## PtKCsCl3Br3 (space group No. 160)
r2SCAN results
remark: without LO-TO splitting
highest Γ-point phonon frequency: 315 cm-1

## rutile-type WO2
PW91 results
remark: without LO-TO splitting
highest Γ-point phonon frequency: 714 cm-1

## In2NaSr (space group No. 225), -0.8% strain applied along the [110] axis
PET-OMat-S (machine-learned potential) results
remark: without LO-TO splitting
highest Γ-point phonon frequency: 143 cm-1

## CuAgSe (space group No. 63), [001]–[100] shear strain: +5.4%
PBEsol results
remark: without LO-TO splitting
highest Γ-point phonon frequency: 231 cm-1

## GaSe, sheet, +1% uniaxial strain along a shortest lattice vector
PBEsol results
remark: without LO-TO splitting
highest Γ-point phonon frequency: 311 cm-1

## AlCuTa2 (space group No. 47)
PET-MAD-S 1.6 (machine-learned potential) results
remark: without LO-TO splitting
highest Γ-point phonon frequency: 349 cm-1

## hcp Hf
PBEsol results
remark: without LO-TO splitting
highest Γ-point phonon frequency: 105 cm-1

## Cs2CuCl4 (space group I4/mmm)
SevenNet-l3i5 (machine-learned potential) results
remark: without LO-TO splitting
highest Γ-point phonon frequency: 255 cm-1

## Mo3Ag (space group No. 221)
PET-OMAD-S (machine-learned potential) results
remark: without LO-TO splitting
highest Γ-point phonon frequency: 237 cm-1

## ordered In0.5Al0.5Sb (space group No. 156), +1% (0001) biaxial strain
PET-OMAD-S+D3(BJ) (machine-learned potential) results
remark: without LO-TO splitting
highest Γ-point phonon frequency: 306 cm-1

## cubic CdSe (space group No. 216)
PET-OMat-S (machine-learned potential) results
remark: without LO-TO splitting
highest Γ-point phonon frequency: 155 cm-1
experimental value: zone-centre TO phonon 169 cm⁻¹ (zincblende, 300 K)

## WC-type MoN (space group P-6m2)
BLYP results
remark: without LO-TO splitting
highest Γ-point phonon frequency: 447 cm-1

## ThB6 (space group No. 221), +1.6% (001) biaxial strain
PBEsol results
remark: without LO-TO splitting
highest Γ-point phonon frequency: 1309 cm-1

## B6P (space group R-3m), -1% biaxial strain in the (10-10) plane
PBEsol results
remark: without LO-TO splitting
highest Γ-point phonon frequency: 1082 cm-1

## AlIn2P2As (space group No. 44), -1% strain applied along the [010] axis
PBEsol results
remark: without LO-TO splitting
highest Γ-point phonon frequency: 422 cm-1

## ordered CdSe0.5S0.5 (space group No. 115)
PBEsol results
remark: without LO-TO splitting
highest Γ-point phonon frequency: 251 cm-1

## BN (space group No. 216), +1.5% (111) biaxial strain
PBEsol results
remark: without LO-TO splitting
highest Γ-point phonon frequency: 1044 cm-1
experimental value: unstrained BN (zinc blende, F-43m): highest zone-centre phonon 1055 cm⁻¹ (UV Raman)

## ordered Sn0.25Si0.75 (space group No. 156), +3.6% [1-100] uniaxial strain, lateral dimensions fixed
LDA results
remark: without LO-TO splitting
highest Γ-point phonon frequency: 457 cm-1

## ordered Sn0.5Si0.5O2 (space group No. 65), using the SnGeO4 cell parameters
CHGNet 0.3.0 (machine-learned potential) results
remark: without LO-TO splitting
highest Γ-point phonon frequency: 737 cm-1

## AlInSc2N4 (space group No. 123)
PBEsol results
remark: without LO-TO splitting
highest Γ-point phonon frequency: 741 cm-1

## PbSe, nanosheet
PBEsol results
remark: without LO-TO splitting
highest Γ-point phonon frequency: 171 cm-1

## Ga3InTeSe3 (space group No. 156), [1-100]–[11-20] shear strain: +3.6%
MACE-MPA-0+D3(BJ) (machine-learned potential) results
remark: without LO-TO splitting
highest Γ-point phonon frequency: 271 cm-1

## β-AgLi (space group No. 221), +2% [110] uniaxial strain, lateral dimensions fixed
PBEsol results
remark: without LO-TO splitting
highest Γ-point phonon frequency: 342 cm-1

## Cu3Au-type Au3Pd
PBEsol results
remark: without LO-TO splitting
highest Γ-point phonon frequency: 175 cm-1